Simulation summary

Task: estimate the MACE-MPA-0 (machine-learned potential) result for ZrTiGe2 [Pmma, orthorhombic] ((001) biaxial strain, ε = +2%).
Answer: average volume per atom 18 Å³ per atom

Q: What does r²SCAN+rVV10+SOC give for In2AuCl3 [P-3m1, trigonal]?
A: The average volume per atom is 27 Å³ per atom.

Task: estimate the PET-OMat-S (machine-learned potential) result for PtPdGe2 [Pmn2_1, orthorhombic] (under 2.5 GPa).
Answer: average volume per atom 16 Å³ per atom

Task: estimate the PET-MAD-S 1.6 (machine-learned potential) result for Ru3Ti [Immm, orthorhombic].
Answer: average volume per atom 14 Å³ per atom

Q: What does EAM (force field) give for WMo [Cmmm, orthorhombic] ((010) biaxial strain, ε = +1%)?
A: The average volume per atom is 16 Å³ per atom.

Task: estimate the DFT-PBEsol result for AuSi2N3 [Cmc21] (+1.2% biaxial strain in the (100) plane).
Answer: average volume per atom 11 Å³ per atom

Task: estimate the DFT-PBEsol result for LaGeNO2 [I2_12_12_1, orthorhombic].
Answer: average volume per atom 12 Å³ per atom

Q: What does DFT-r2SCAN give for ZrSF2 [P4/mmm] (remark: doubtful)?
A: The average volume per atom is 21 Å³ per atom.

In the lab, unstrained BaSe3 (P-421m) shows a volume of 28.15 Å³/atom (diffraction).
Task: estimate the DFT (LDA) result for BaSe3 [P-42_1m, tetragonal] (-3% strain applied along the [100] axis).
Answer: average volume per atom 26 Å³ per atom

In the lab, YTaO4 (P2/c) at ambient pressure shows a volume of 12.21 Å³/atom (diffraction).
Q: What does SevenNet-0+D3(BJ) (machine-learned potential) give for M'-YTaO4 (under 15 GPa)?
A: The average volume per atom is 11 Å³ per atom.

Task: estimate the DFT-PBEsol result for MgZnO2 [P3m1, trigonal] ((0001) biaxial strain, ε = -1.2%).
Answer: average volume per atom 12 Å³ per atom

Q: What does DFT-PBEsol give for Ga5P2AsSb2 [Cm, monoclinic]?
A: The average volume per atom is 24 Å³ per atom.

Task: estimate the DFT-PBE result for TiAgCu2 [Fm-3m, cubic].
Answer: average volume per atom 14 Å³ per atom

As measured, unstrained Hg6Si2O7 (C2/m) has a volume of 16.74 Å³/atom (diffraction).
Q: What does MACE-MPA-0 (machine-learned potential) give for Hg6Si2O7 [C2/m, monoclinic] ((010) biaxial strain, ε = -1%)?
A: The average volume per atom is 18 Å³ per atom.

Q: What does DFT-PBEsol give for GaAl3O6 [R3] (-1% uniaxial strain along [11-20])?
A: The average volume per atom is 9 Å³ per atom.

Task: estimate the SevenNet-l3i5 (machine-learned potential) result for SmCo2Al3 [P6/mmm, hexagonal] ((0001) biaxial strain, ε = +0.5%).
Answer: average volume per atom 16 Å³ per atom

Task: estimate the DFT-PBEsol result for MgZn3S4 [P3m1].
Answer: average volume per atom 20 Å³ per atom

Measurements on Al2Cu (I4/mcm) at ambient pressure find a volume of 14.96 Å³/atom (diffraction).
Task: estimate the EAM (force field) result for Al2Cu [P4/mmm] (at 9 GPa).
Answer: average volume per atom 15 Å³ per atom

Q: What does GFN1-xTB (tight binding) give for CoNiSi2 [P4/mmm, tetragonal] ((100) biaxial strain, ε = -3.6%)?
A: The average volume per atom is 12 Å³ per atom.

Experiment gives unstrained SiC (8-layer polytype, P63mc) a volume of 10.34 Å³/atom (diffraction).
Q: What does PET-OMAD-S (machine-learned potential) give for 8H-SiC [P6_3mc, hexagonal] ((0001) biaxial strain, ε = -1%)?
A: The average volume per atom is 10 Å³ per atom.

In the lab, Sc3InB (Pm-3m) at ambient pressure shows a volume of 18.96 Å³/atom (diffraction).
Q: What does DFT (LDA) give for antiperovskite Sc3InB [Pm-3m] (at 6 GPa)?
A: The average volume per atom is 18 Å³ per atom.

In experiments on unstrained K3NaS2O8 (P-3m1), the volume is 14.59 Å³/atom (diffraction).
Q: What does optB88-vdW give for K3NaS2O8 [P-3m1, trigonal] ((10-10) biaxial strain, ε = -1.2%)?
A: The average volume per atom is 14 Å³ per atom.

Task: estimate the DFT (LDA) result for ZrPtS2Se2 [C2/m, monoclinic] ((100) biaxial strain, ε = +1%).
Answer: average volume per atom 20 Å³ per atom

Task: estimate the DFT-PBE result for Cs2CuAsI6 [Fm-3m, cubic].
Answer: average volume per atom 39 Å³ per atom

Task: estimate the PET-OMat-S (machine-learned potential) result for CuPF4 [Cmmm] (at 12 GPa).
Answer: average volume per atom 11 Å³ per atom

Q: What does PET-OMat-S (machine-learned potential) give for MgHg5S6 [P3m1, trigonal]?
A: The average volume per atom is 26 Å³ per atom.

In the lab, SmO (Fm-3m) shows a volume of 15.52 Å³/atom (diffraction).
Task: estimate the SevenNet-l3i5 (machine-learned potential) result for SmO [Fm-3m, cubic].
Answer: average volume per atom 15 Å³ per atom

Task: estimate the PET-OMAD-S (machine-learned potential) result for TiSi3C4 [Cm, monoclinic].
Answer: average volume per atom 10 Å³ per atom

Q: What does PET-MAD-S 1.6+D3(BJ) (machine-learned potential) give for HfSn3S7Se [P3m1, trigonal]?
A: The average volume per atom is 23 Å³ per atom.

Q: What does r²SCAN+rVV10 give for Sr2PbNbO6 [P4/mmm, tetragonal]?
A: The average volume per atom is 15 Å³ per atom.

Q: What does DFT-PBEsol give for HfAu2 [I4/mmm, tetragonal] (under 8 GPa)?
A: The average volume per atom is 17 Å³ per atom.

Task: estimate the DFT-PBEsol result for MnPd2 [Pnma, orthorhombic] (+1% strain applied along the [001] axis).
Answer: average volume per atom 14 Å³ per atom